Computed values

Within GGA-PBEsol, In substituting for Lu in M-type LuTaO4 (space group C2/c) (1 in 4) is found to have an energy of substitution of 5.8 eV.

Within r²SCAN, the (100) facet of Fe2TlSe2 (space group I4/mmm, tetragonal) (3.6 Å film) is found to have a density of states within about 0.2 eV of the Fermi energy of 0.549 states/eV per atom, a spin polarisation near the Fermi level of -68.00 % and a largest local magnetic moment (spin contribution) of 2.940 μB.

Measurements on TeI (C2/m) find a = 15.383, b = 4.182, c = 11.999 Å (crystal structure determination, on the paper's own axes). Within r2SCAN+D3(BJ), β-TeI (space group C2/m) is found to have a lattice parameter a of 15.68 Å, a lattice parameter b of 4.205 Å and a unit cell dimension c of 12.25 Å.

Nb4InTe4Se4 (space group F-43m, cubic) was studied in r2SCAN+SOC, where its density of states within about 0.4 eV of the Fermi energy equals 0.606 states/eV per atom.

TiMoW4PtAl (space group Pm, monoclinic) was studied in r2SCAN-L, where its E_form equals -0.1 eV/atom.

Bismuth substituting for nickel (Bi(Ni)) (site 1 of 2) in kagome-staircase nickel orthovanadate (1 in 6) was studied in HSE (remark: doubtful: it includes the strain energy of another functional's geometry), where its energy of substitution equals 3.3 eV.

Within SOGGA11, calcium substituting for strontium (Ca(Sr)) in SrNi2Si2N (space group I4/mmm, tetragonal) (1 in 5) (remark: doubtful: it includes the strain energy of another functional's geometry) is found to have an energy of substitution of -0.1 eV.

The neutral hafnium vacancy (V(Hf)) (site 2 of 3) in Hf3NbCN2 (space group Imm2, orthorhombic) (35-atom cell) was studied in BLYP, where its density of states within about 0.4 eV of the Fermi energy equals 0.451 states/eV per atom.

The (100) facet of CaMgIn (space group P4/nmm, tetragonal) (17.8 Å film) was studied in MACE-MPA-0 (machine-learned potential), where its surface energy equals 0.7 J m-2.

The (100) facet of Mg3Rh2Zn4 (space group C2/m, monoclinic) (8.3 Å film) was studied in GGA-PBEsol, where its WF equals 3.9 eV.

Within GGA-PBEsol, the (101) surface of Zr3NbPd2 (space group P4/mmm) (12.7 Å film) is found to have a WF of 4.0 eV.

FeCo3B2 (space group Fmm2, orthorhombic) was studied in GGA-PBEsol, where its density of states within about 0.4 eV of the Fermi energy equals 0.976 states/eV per atom, its spin polarisation near the Fermi level equals -44.92 % and its largest local magnetic moment (spin contribution) equals 1.937 μB.

Within SOGGA, the (100) surface of NbRu3 (space group I4/mmm) (7.7 Å film) is found to have a density of states within about 0.2 eV of the Fermi energy of 1.170 states/eV per atom.

The (11-20) surface of NiCo2Ge2 (space group P-6m2) (7.7 Å film) was studied in HSE (remark: not the ground state), where its WF equals 4.9 eV.

SrAl2Ge2O8 (space group P-3, trigonal) was studied in r²SCAN, where its lattice parameter a equals 5.314 Å and its unit cell dimension c equals 7.766 Å.

The (10-10) surface of Ru5Ir (space group P-62m) (16.2 Å film) was studied in SCAN+rVV10, where its density of states within about 0.2 eV of the Fermi energy equals 1.126 states/eV per atom.

Vanadium substituting for molybdenum (site 2 of 2) in Ca3MoO6 (space group R-3, rhombohedral) (1 in 4) was studied in r2SCAN+rVV10, where its net spin magnetic moment per cell equals 1 μB and its largest local magnetic moment (spin contribution) equals 0.159 μB.

Within r2SCAN+SOC, the (10-10) surface of HfRhGe (space group P-62m) (22.7 Å film) is found to have a density of states within about 0.2 eV of the Fermi energy of 0.572 states/eV per atom.

Within GGA-PBEsol, the (100) facet of VPtB (space group Cmcm, orthorhombic) (9.3 Å film) is found to have a surface energy of 3.1 J m-2.

The (100) facet of AgCuF3 (space group Pnma, orthorhombic) (8.3 Å film) was studied in HSE, where its largest local magnetic moment (spin contribution) equals 0.846 μB.

Within HLE17, a neutral Se vacancy (site 1 of 3) in Sc6PtSe5 (space group C2/m) (36-atom cell) is found to have a density of states within about 0.4 eV of the Fermi energy of 0.689 states/eV per atom.

Within HSE, the (100) surface of TiV2N (space group P4/nmm) (9.0 Å film) is found to have a density of states within about 0.2 eV of the Fermi energy of 0.492 states/eV per atom.

A neutral Pt-on-Nb antisite in NbPt5Pd2 (space group I4/mmm) (32-atom cell, from the pure elements) was studied in PET-OMat-S (machine-learned potential), where its defect formation enthalpy ΔHf equals 2.7 eV.

The (110) facet of Sc5ZrRh4 (space group P4/mmm, tetragonal) (4.5 Å film) was studied in PET-OMat-S (machine-learned potential), where its surface energy equals 1.3 J m-2.

Arsenic substituting for phosphorus (As(P)) (5-fold site) in La2Ir4CuP3 (space group P-4m2, tetragonal) (1 in 9) was studied in r²SCAN, where its lattice parameter a equals 4.156 Å, its unit cell dimension c equals 9.914 Å, its average distance from the dopant site to its 5 nearest neighbors equals 2.543 Å and its relative change in mean atomic volume equals 0.888 %.

In the lab, Fe3Ga (Fm-3m) shows an ordered moment of 2.5 μB (for Fe). Within WC, D019 Fe3Ga (space group P63/mmc) is found to have a density of states within about 0.4 eV of the Fermi energy of 0.816 states/eV per atom, a spin polarisation near the Fermi level of -15.70 % and a largest local magnetic moment (spin contribution) of 2.258 μB.

Within r²SCAN, a neutral Co-on-Ir antisite in Sc4IrCo2 (space group R-3m) (28-atom cell) is found to have a mean radial displacement of the defect's first coordination shell (positive outward) of -0.027 Å and a largest host-atom relaxation distance of 0.050 Å.

Chlorine substituting for selenium (Cl(Se)) in Hg3SSe2 (space group Cmc2_1, orthorhombic) (25% Cl) was studied in r²SCAN, where its lattice parameter a equals 13.15 Å, its lattice parameter b equals 7.583 Å, its unit cell dimension c equals 7.104 Å, its average distance from the dopant site to its 4 nearest neighbors equals 2.971 Å and its relative change in mean atomic volume equals 4.062 %.

The (10-11) facet of Ca4Pt3 (space group R-3m, rhombohedral) (8.3 Å film) was studied in r²SCAN, where its WF equals 2.5 eV.

Within DFT-LDA, the (010) facet of In2GaP2As (space group Cm, monoclinic) (6.1 Å film) is found to have an E_vac − E_VBM of 5.2 eV.

Within mBEEF, tin substituting for aluminum (Sn(Al)) in Cr3Al (space group Pm-3n, cubic) (1 in 8) is found to have an energy of substitution of 1.3 eV.

BaHfAs2O8 (space group C2/m, monoclinic) was studied in r²SCAN (remark: doubtful), where its electron effective mass m* equals 0.50 mₑ.